{"compound": "NiCo2Ge2", "space_group": "#156", "method": "PET-OMat-S (machine-learned potential)", "mean atomic volume [A^3/atom]": 13.0}
{"compound": "InB3Sb4", "space_group": "#8", "method": "MACE-MPA-0 (machine-learned potential)", "mean atomic volume [A^3/atom]": 21.9}
{"compound": "dilanthanum trisulfide", "space_group": "#70", "experimental value": "La2S3 (Pnma): volume = 25.78 Å³/atom (diffraction)", "method": "PBEsol", "mean atomic volume [A^3/atom]": 30.8}
{"compound": "diamond cubic elemental tin", "system": "(001) in-plane biaxial strain of +3%", "experimental value": "unstrained Sn (Fd-3m): volume = 34.19 Å³/atom (diffraction)", "method": "r2SCAN", "mean atomic volume [A^3/atom]": 36.5}
{"compound": "LiInF4", "space_group": "#65", "experimental value": "LiInF4 (Pbcn): volume = 11.54 Å³/atom (diffraction)", "method": "r2SCAN", "mean atomic volume [A^3/atom]": 12.0}
{"compound": "MgCd5Se2Te4", "space_group": "#156", "method": "PET-OMat-S (machine-learned potential)", "mean atomic volume [A^3/atom]": 33.8}
{"compound": "ordered Sn0.5Ge0.25Si0.25", "space_group": "#160", "system": "(0001) in-plane biaxial strain of -3%", "method": "PET-OMAD-S (machine-learned potential)", "mean atomic volume [A^3/atom]": 26.6}
{"compound": "YHf2N3", "space_group": "P-3m1", "method": "vdW-DF2", "mean atomic volume [A^3/atom]": 13.2}
{"compound": "Y6Pd2LiAg3", "space_group": "#107", "method": "MACE-MPA-0 (machine-learned potential)", "mean atomic volume [A^3/atom]": 23.6}
{"compound": "NiSnF6", "space_group": "#148", "system": "ε_[0001] = -1%, uniaxial", "experimental value": "unstrained NiSnF6 (R-3): volume = 13.18 Å³/atom (diffraction)", "method": "r2SCAN", "mean atomic volume [A^3/atom]": 12.9}
{"compound": "MoWV8", "space_group": "P-1", "method": "PET-OMat-S (machine-learned potential)", "mean atomic volume [A^3/atom]": 13.9}
{"compound": "Ag3BiS4", "space_group": "#121", "method": "HISS", "mean atomic volume [A^3/atom]": 25.1}
{"compound": "In3O4I", "space_group": "#123", "method": "OFR2", "mean atomic volume [A^3/atom]": 16.6}
{"compound": "chalcopyrite copper thiogallate", "system": "(001) in-plane biaxial strain of +0.75%", "experimental value": "unstrained CuGaS2 (I-42d): volume = 18.72 Å³/atom (diffraction)", "method": "HSE06", "mean atomic volume [A^3/atom]": 19.1}
{"compound": "ZrTaAl4", "space_group": "#216", "method": "SCAN", "mean atomic volume [A^3/atom]": 16.4}
{"compound": "LiIrS2", "space_group": "#166", "method": "HSE06", "mean atomic volume [A^3/atom]": 16.0}
{"compound": "ordered Zn0.25Hg0.75Se", "space_group": "#121", "method": "r2SCAN", "mean atomic volume [A^3/atom]": 27.6}
{"compound": "ordered K0.5Na0.5LiS", "space_group": "#99", "method": "AM05", "mean atomic volume [A^3/atom]": 20.0}
{"compound": "ScHfNi2", "space_group": "#65", "method": "PET-OMat-S (machine-learned potential)", "mean atomic volume [A^3/atom]": 15.9}
{"compound": "NiCu3", "space_group": "#139", "method": "r2SCAN", "mean atomic volume [A^3/atom]": 11.1}
{"compound": "ordered MgSe0.5Te0.5", "space_group": "#166", "method": "r2SCAN", "mean atomic volume [A^3/atom]": 23.3}
{"compound": "HfZr2SSe5", "space_group": "#156", "method": "rVV10", "mean atomic volume [A^3/atom]": 25.4}
{"compound": "CaPtGe", "space_group": "Imm2", "experimental value": "CaPtGe (Pnma): volume = 19.59 Å³/atom (diffraction)", "method": "r²SCAN+SOC", "mean atomic volume [A^3/atom]": 19.7}
{"compound": "NaCl2", "space_group": "#139", "method": "MACE-MPA-0 (machine-learned potential)", "mean atomic volume [A^3/atom]": 31.3}
{"compound": "chalcopyrite AISe", "space_group": "#122", "experimental value": "volume = 27.27 Å³/atom (diffraction)", "method": "r²SCAN+D4", "mean atomic volume [A^3/atom]": 27.8}
{"compound": "TiTaRu2", "space_group": "#63", "method": "r2SCAN", "mean atomic volume [A^3/atom]": 15.1}
{"compound": "rock-salt stannous selenide", "space_group": "#225", "experimental value": "volume = 27.27 Å³/atom (diffraction)", "method": "rVV10", "mean atomic volume [A^3/atom]": 28.6}
{"compound": "ordered Mg0.5Cd0.5Se0.75Te0.25", "space_group": "#6", "method": "optB88-vdW", "mean atomic volume [A^3/atom]": 29.5}
{"compound": "L12 NbCo3", "space_group": "#221", "method": "PBEsol", "mean atomic volume [A^3/atom]": 11.5}
{"compound": "B2 LaIn", "method": "LDA", "mean atomic volume [A^3/atom]": 28.6}
{"compound": "ordered Hg0.2Cd0.8S0.4Te0.6", "space_group": "#160", "method": "Stillinger-Weber (force field)", "mean atomic volume [A^3/atom]": 30.0}
{"compound": "ZrAgAl", "space_group": "P-6m2", "system": "+1.5% uniaxial strain along [0001]", "method": "HSE06", "mean atomic volume [A^3/atom]": 18.8}